First-principles data

compound, symmetry, case, functional, remark, result, measured
tetragonal Ag7Ni2 intermetallic, I4/mmm, -, PET-OMat-S (machine-learned potential), -, Voigt–Reuss–Hill shear modulus 27.73 GPa; Hill Young's modulus E_H 76.32 GPa; C11 143.8 GPa; C12 65.30 GPa; C13 98.04 GPa; C33 113.1 GPa, -
orthorhombic AgFe2SbTe4, Aem2, (001) in-plane biaxial strain of -1.2%, DFT-r2SCAN, doubtful: it relaxed to a cell whose proportions differ from the given one's by over 8%, calculated min. direct gap 0.128 eV, -
Mn2Ti3AlS8, R-3m, -, DFT-HSE06, -, atomic volume 19.6 A^3/atom, -
orthorhombic potassium indium sulfide (KInS), Cmcm, -, vdW-DF, doubtful: it includes the strain energy of another functional's geometry, formation energy from the elements -0.96 eV/atom, -
orthorhombic ordered Si1.5Ge0.5C, Cmc21, uniaxial strain ε = -0.5% along [100], DFT-HSE06, -, calculated bandgap energy 1.92 eV, -
Co6Sn5Al, Cmmm, no spin, DFT-PBEsol, -, density of states within about 0.4 eV of the Fermi energy 0.957 states/eV per atom; total energy with respect to the ferromagnetically initialised solution 28.81 meV per Co atom, -
chalcopyrite silver selenogallate, I-42d, sheared by +2.25% between the [110] and [001] axes, DFT-PBEsol, -, ΔE vs. the undeformed cell 0.898 meV/atom; τ_shear 0.518 GPa, -
triclinic C6H3I2NSe3, P-1, uniaxial strain ε = -1.5% along [010], r²SCAN+D3(BJ), -, longest center-to-vertex distance in the I coordination polyhedron 2.106 angstrom; mean ε_trans 0.509 %, -
S, C2/c, at 6 GPa, r²SCAN+D3(BJ), -, atomic volume 20.0 A^3/atom, S (Fddd) at ambient pressure: volume 25.32 Å³/atom (diffraction)
monoclinic Fe3Mn2Ni intermetallic, C2/m, 9 GPa, DFT-r2SCAN, doubtful, calculated bandgap energy 0.00 eV, -
orthorhombic barium lutetium silver sulfide (BaLuAgS3), Cmcm, (001) in-plane biaxial strain of -0.5%, DFT-r2SCAN, -, length of lattice vector a 4.059 angstrom; b-axis lattice constant 13.62 angstrom; unit-cell edge length c 10.25 angstrom; ρ 6.051 g/cc; mean nearest-neighbor separation 2.635 angstrom; shortest Ag–neighbor distance in the first coordination shell 2.480 angstrom, -
Cs4MgCdSn2, C2/m, -, DFT-r2SCAN, doubtful, directionally averaged hole effective mass (harmonic mean) 0.884 mₑ, -
monoclinic Ga2S5Sb2Se, C2, -, DFT-HSE06, doubtful, directionally averaged hole effective mass (harmonic mean) 0.920 mₑ, -
IrRh6Cd, P4/mmm, -, DFT (LDA), "doubtful: the average over energy may be far from the value at the Fermi level itself, and can even change the other way", density of states within about 0.2 eV of the Fermi energy 1.091 states/eV per atom, -
orthorhombic AsGa2In4Sb5, Pmm2, -, DFT-r2SCAN, -, B_0 47 GPa, -
tetragonal LaAgIn5 intermetallic, P4/mmm, (001) in-plane biaxial strain of -1.5%, DFT-PBEsol, doubtful, density of states within about 0.2 eV of the Fermi energy 0.432 states/eV per atom, -
orthorhombic C2Cl4N3P, Cmcm, -, r²SCAN+D3(BJ), -, directionally averaged hole effective mass (harmonic mean) 1.808 mₑ, -
cubic hafnium(IV) silicate, F-43m, uniaxial strain ε = +1.2% along [110], DD-RSH-CAM, -, calculated min. direct gap 9.494 eV, -
tetragonal CH4N2Se, P4/nmm, 0.5 GPa, SOGGA11, -, directionally averaged hole effective mass (harmonic mean) 2.329 mₑ, -
hexagonal KBaBi intermetallic, P-62m, -, AM05, -, "C33 39.78 GPa; C44 13.76 GPa; ν_H 0.262; speed of sound (longitudinal, polycrystalline) 2.751 km/s; polycrystalline shear wave velocity 1.563 km/s; Debye temperature Θ_D from the average sound velocity 148.8 K", -
monoclinic Au3AgBi2In2 intermetallic, Cm, -, DFT-PBEsol, -, atomic volume 22.8 A^3/atom, -
ZrTiSn2Se2, P4mm, -, DFT-PBEsol, -, density of states within about 0.2 eV of the Fermi energy 0.410 states/eV per atom, -
rhombohedral Rb2KCu3Bi2 intermetallic, R-3m, -, HSE12, -, calculated bandgap energy 1.77 eV, -
tetragonal copper manganese indium telluride (CuMn2InTe4), I-42m, -, SevenNet-0 (machine-learned potential), -, atomic volume 31.5 A^3/atom, -